LDA gives a sheet of TiSnS4 (space group P2/m) (1 layer) an E_vac − EF of 6.49 eV.

PBE gives B_C (next to 2 Mo, 1 Nb and 3 Zr) in Zr2NbMoC4 (space group P-1, triclinic) (site fraction 1/16) a lattice parameter along the a axis of 3.218 angstrom, a lattice parameter b of 5.575 angstrom, a unit-cell edge length c of 5.608 angstrom, a mean dopant-site bond length (CN = 6) of 2.309 angstrom and a change in average atomic volume of 0.540 %.

PET-OMAD-S+D3(BJ) (machine-learned potential) gives a sheet of Bi2Sb2S3Te3 (space group Cm) (1 layer) an energy of cleavage of 0.63 J/m^2.

PBEsol predicts that As substituting for S in Cd2SSe (space group R-3m) (1 in 7) has a lattice parameter along the a axis of 3.926 angstrom, a unit-cell edge length c of 19.07 angstrom, a mean dopant-site bond length (CN = 6) of 2.750 angstrom and a change in average atomic volume of 0.799 %.

SevenNet-l3i5 (machine-learned potential) predicts that 3R-CuInO2 has a formation energy of -1.15 eV/atom.

PBEsol predicts that Li2ZrSiO5 (space group P4/nmm, tetragonal) has a conduction-band effective mass of 1.07 m₀.

optB86b-vdW predicts that Si_Ga (site 2 of 2) in In3Ga2Al3N8 (space group P3m1, trigonal) (site fraction 1/6) (remark: doubtful: it includes the strain energy of another functional's geometry) has an energy of substitution of -0.43 eV.

LDA gives a 2D sheet of Al4P3N a VBM depth below vacuum of 5.35 eV.

r²SCAN gives neutral Li_i in GaAl5Sb6 (space group P3m1, trigonal) (simulation box of 36 atoms) a largest atomic shift in the host crystal of 0.114 angstrom.

PBE gives NaSc3HgSbAs3 (space group R3m, rhombohedral) a mass density of 4.487 g cm⁻³, a ⟨dNN⟩ of 2.730 angstrom, a lattice parameter along the a axis of 8.977 angstrom, a unit-cell edge length c of 11.21 angstrom, a Sb–neighbour distance averaged over the 5 closest atoms of 2.899 angstrom and an As–neighbour distance averaged over the 5 closest atoms of 2.725 angstrom.

PBEsol predicts that Li substituting for Ag in AgO (space group P42/mmc) (6.25% Li) (remark: doubtful: the average over energy may be far from the value at the Fermi level itself, and can even change the other way) has a density of states N(E) averaged over approximately EF ± 0.4 eV of 0.465 states/eV per atom.

PBE predicts that the (10-10) facet of moncheite (PtTe2) (14.0 Å thick) (remark: doubtful: it includes the strain energy of another functional's geometry) has a surface energy per unit area of 0.48 J/m^2.

PBE+D3(BJ) predicts that Te_I (next to 2 Cd) in CdMgBr2I2 (space group Pmm2, orthorhombic) (site fraction 1/8) has a total magnetization of the cell of 1.003 Bohr magnetons and a max. atomic spin moment ms of 0.434 Bohr magnetons.

HSE06 gives a (110) film of AlP (about 8 Å thick, with Sb for the outermost P) a VBM depth below vacuum of 4.80 eV.

LDA predicts that a (11-20) film of AlSb (about 11 Å thick) has a VBM depth below vacuum of 5.19 eV.

MACE-MPA-0 (machine-learned potential) gives neutral V_Mn in L10 MnGa (space group P4/mmm, tetragonal) (32-atom simulation cell, Ga-rich chemical potentials) an E_form of 0.24 eV.

PBE+D3(BJ) predicts that clinopyroxene MgGeO3 (space group C2/c) (remark: doubtful: it includes the strain energy of another functional's geometry) has a formation energy of -2.12 eV/atom. As measured, MgGeO3 (phase not stated) has a formation enthalpy of -1208.3 kJ/mol (298 K).

PBE+D3(BJ) predicts that a 2D sheet of WSeTe (space group R3m, rhombohedral) (2 monolayers) (remark: doubtful) has a VBM depth below vacuum of 5.24 eV.

LDA gives neutral V_I in Li2HgI4 (space group P-42m, tetragonal) (relative to the pure elements, supercell of 28 atoms) (remark: doubtful: it includes the strain energy of another functional's geometry) an E_form of 3.08 eV.

SCAN gives As_S (site 4 of 4) in ordered W0.25Mo0.75S2 (space group Pmm2, orthorhombic) (site fraction 1/16) (remark: doubtful: it includes the strain energy of another functional's geometry) an energy of substitution of 2.01 eV.

PBEsol gives a neutral Ti vacancy in Hf2TiC3 (space group P-3m1) (24-atom cell, from the pure elements) (remark: doubtful: it includes the strain energy of another functional's geometry) an E_form of 9.36 eV.

PBE0@PBE gives the (101) surface of HfZr4O10 (space group I4/m) (8.5 Å film) a theoretical minimum direct energy gap of 6.687 eV.

LDA gives the (001) facet of CoNiSi4 (space group C2/m, monoclinic) (19.2 Å thick) a density of states N(E) averaged over approximately EF ± 0.2 eV of 0.281 states/eV per atom.

r²SCAN gives B_N in ordered Ta0.5Nb0.5N (space group P-6, hexagonal) (site fraction 1/18) a density of states N(E) averaged over approximately EF ± 0.4 eV of 0.118 states/eV per atom.

rev-vdW-DF2 predicts that orthorhombic GeS (space group Pnma) has a lattice parameter along the a axis of 10.60 angstrom, a lattice parameter b of 3.687 angstrom and a unit-cell edge length c of 4.279 angstrom. When GeS (Pnma) is measured, a = 10.494, b = 3.642, c = 4.305 Å (orthorhombic layered, single crystal, 300 K, single-crystal XRD, on the paper's own axes).

r²SCAN predicts that Bi_Ge in ordered Si0.5Ge0.125Sn0.375 (space group Cm, monoclinic) (site fraction 1/4) (remark: doubtful: it includes the strain energy of another functional's geometry) has an energy of substitution of 1.04 eV.

PBE+D3 predicts that neutral V_Ga in InGaMgO4 (space group R3m, rhombohedral) (simulation box of 28 atoms) has a total magnetization of the cell of 3 Bohr magnetons and a max. atomic spin moment ms of 0.691 Bohr magnetons.

MEAM (force field) gives NiAl3 (space group R-3m) a mean atomic volume of 14.7 Å^3/atom.

HSE06@PBE predicts that RbAgHfTe3 (space group P2_1/m, monoclinic) has a theoretical minimum direct energy gap of 0.884 eV.

MS2 gives BaFe2Al9 (space group P6/mmm, hexagonal) (remark: doubtful) a density of states N(E) averaged over approximately EF ± 0.4 eV of 0.507 states/eV per atom.

PBEsol predicts that Se_I (site 1 of 3) in CsGeBrI2 (space group Pmm2, orthorhombic) (25% Se substitution) (remark: doubtful) has a total magnetization of the cell of 0.197 Bohr magnetons and a max. atomic spin moment ms of 0.042 Bohr magnetons.

PBE+D3(BJ) gives the (0001) facet of α-quartz GeO2 (5.7 Å thick) an EA of 6.20 eV.